DFT results

Q: What does LAK give for Zr2WSi2 [P4/mbm] (+2.4% biaxial strain in the (001) plane)?
A: The reflectivity R(λ = 589 nm) is 49.79 %, the extinction coefficient at 589 nm is 2.785, the real part of the complex refractive index at 193 nm is 2.288 and the extinction coefficient at 193 nm is 2.231.

Task: estimate the HSE06 result for monoclinic Ba3In2As2P2 [Cm].
Answer: minimum first-shell distance around Ba 3.130 Å and longest Ba bond length in the first coordination shell 3.799 Å

Task: estimate the HSE06 result for tetragonal RuCuAl2 [P4/mmm].
Answer: V/N 13.2 Å³ per atom

Q: What does TM give for hexagonal Ta6FeP2 [P-62m]?
A: The V/N is 15.5 Å³ per atom.

Q: What does PET-OMat-S (machine-learned potential) give for trigonal ZrNb2Si2C5 [P3m1] (P3m1 ordered phase, 30% dissimilar pairs)?
A: The Voigt–Reuss–Hill shear modulus is 50.69 GPa, the E_Hill is 138.4 GPa, the C11 is 274.8 GPa, the C12 is 104.9 GPa, the C13 is 116.7 GPa and the C33 is 322.0 GPa.

Q: What does PBEsol give for rhombohedral La2PtNi3 [R-3m] (keeping the Ca2PtNi3 lattice)?
A: The C33 is 257.8 GPa, the C44 is 54.91 GPa, the VRH Poisson's ratio is 0.352, the longitudinal acoustic velocity (polycrystalline average) is 4.700 km/s, the shear sound speed (polycrystalline) is 2.244 km/s and the Debye temperature from elastic constants is 300.7 K.

Q: What does r²SCAN give for tetragonal CrZr2NbN4 [I-4m2] (treated as non-magnetic)?
A: The computed band gap is 0.00 eV.

Task: estimate the PET-OMAD-S (machine-learned potential) result for hexagonal Sc5Ge3 [P63/mcm] (+0.8% strain applied along the [1-100] axis).
Answer: strain energy 0.650 meV atom⁻¹ and uniaxial stress σ (positive in tension) 1.341 GPa

Q: What does r²SCAN give for TlSe-type InGaSe2 [I4/mcm] (+3.6% biaxial strain in the (001) plane)?
A: The lattice parameter a is 8.413 Å, the unit cell dimension c is 6.251 Å, the density is 5.141 g/cm³, the mean nearest-neighbour distance is 2.608 Å, the minimum first-shell distance around Ga is 2.435 Å and the longest Ga bond length in the first coordination shell is 2.435 Å.
Experiment gives unstrained InGaSe2 (I4/mcm) a = 8.051, c = 6.317 Å (X-ray diffraction).

Q: What does SevenNet-0 (machine-learned potential) give for ZnHfO3 [R3c]?
A: The lowest zone-center optical phonon frequency (negative if imaginary) is 77.61 1/cm.

Task: estimate the HSE06 result for monoclinic HfVSe3Te [Pm].
Answer: average DOS within approximately ±0.4 eV of the Fermi level 0.261 states/eV per atom, spin polarization ratio near the Fermi energy 43.04 % and maximum local spin moment 1.799 μB

Q: What does HSE06 give for hexagonal BaRh3Cd2 [P6/mmm]?
A: The computed band gap is 0.00 eV.

Q: What does GFN1-xTB (tight binding) give for trigonal W2TiS2Se4 [P3m1] (remark: doubtful: it relaxed to a cell whose proportions differ from the given one's by over 8%)?
A: The average DOS within approximately ±0.2 eV of the Fermi level is 0.560 states/eV per atom.

Q: What does HSE12s give for KLi2AcBi2 [P-3m1]?
A: The computed band gap is 0.99 eV.

Task: estimate the vdW-DF-C09 result for Sr2Ni2SnSi3 [Cm] (-0.75% uniaxial strain along [100]).
Answer: average DOS within approximately ±0.4 eV of the Fermi level 0.451 states/eV per atom

Q: What does HSE06 give for tetragonal La5Ag4Cd [P4/mmm]?
A: The average DOS within approximately ±0.2 eV of the Fermi level is 0.598 states/eV per atom.

Q: What does optB86b-vdW give for orthorhombic RuW3Ni2Cu2Al8 [Fmmm]?
A: The computed band gap is 0.00 eV.

Task: estimate the PET-MAD-S 1.6 (machine-learned potential) result for rhombohedral In5N4P [R3m].
Answer: Voigt–Reuss–Hill shear modulus 42.00 GPa, E_Hill 112.3 GPa, C11 179.9 GPa, C12 82.78 GPa, C13 73.46 GPa and C33 212.9 GPa

Q: What does r²SCAN give for trigonal Be3Hg3SeTe5 [P3m1] (-1% strain applied along the [0001] axis)?
A: The V/N is 27.7 Å³ per atom.

Task: estimate the r2SCAN+D3(BJ) result for triclinic C10H8Br2Cl2N2Pd [P-1] (external pressure of 2 GPa) (remark: doubtful).
Answer: m_h* (harmonic average over directions) 3.317 m_0

Q: What does PET-MAD-S 1.6 (machine-learned potential) give for perovskite KZnF3 [Pm-3m]?
A: The E_form is -2.86 eV atom⁻¹.

Task: estimate the Tersoff (force field) result for Si3C4 [C2/m].
Answer: V/N 9.7 Å³ per atom

Task: estimate the LDA result for hexagonal Fe6GaGe2 [P-62m] (remark: doubtful: it includes the strain energy of another functional's geometry).
Answer: E_form -0.06 eV atom⁻¹

Task: estimate the PBEsol result for monoclinic MnCr2Co3 [C2/m].
Answer: lowest zone-center optical phonon frequency (negative if imaginary) 179.2 1/cm

Q: What does HSE06 give for SrLaRu2Pb2 [P4mm] (remark: doubtful: the average over energy may be far from the value at the Fermi level itself, and can even change the other way)?
A: The average DOS within approximately ±0.2 eV of the Fermi level is 0.601 states/eV per atom.

Q: What does PBEsol give for orthorhombic SrAu2GeO4 [I222] (-3% strain applied along the [010] axis)?
A: The V/N is 15.8 Å³ per atom.

Q: What does AM05 give for InSb [P63/mmc] (on the lattice of InAs)?
A: The average DOS within approximately ±0.2 eV of the Fermi level is 0.362 states/eV per atom and the Fermi velocity averaged over the Fermi surface is 9.708 10⁵ m/s.

Q: What does WC give for cubic NbMn2Ga [Fm-3m]?
A: The average DOS within approximately ±0.2 eV of the Fermi level is 1.059 states/eV per atom, the Fermi velocity averaged over the Fermi surface is 1.936 10⁵ m/s, the spin polarization ratio near the Fermi energy is 7.22 % and the maximum local spin moment is 2.304 μB.

Q: What does vdW-DF-C09 give for tetragonal Pt5CoAl4 [P4/mmm] (remark: doubtful: it includes the strain energy of another functional's geometry)?
A: The E_form is -0.74 eV atom⁻¹.

Task: estimate the vdW-DF-cx result for tetragonal SrCoCuGe2 [I-4m2] (keeping the SrPdCuGe2 lattice).
Answer: average DOS within approximately ±0.2 eV of the Fermi level 0.801 states/eV per atom, spin polarization ratio near the Fermi energy -29.08 % and maximum local spin moment 0.828 μB

Task: estimate the rev-vdW-DF2 result for tetragonal TiNbSi2As2 [P4mm].
Answer: average DOS within approximately ±0.2 eV of the Fermi level 0.315 states/eV per atom

Q: What does r²SCAN give for cubic ReMn2Ga [Fm-3m]?
A: The Fermi velocity averaged over the Fermi surface is 2.709 10⁵ m/s, the Voigt–Reuss–Hill shear modulus is 131.6 GPa, the E_Hill is 341.7 GPa, the C11 is 426.6 GPa, the C12 is 209.4 GPa and the C44 is 149.7 GPa.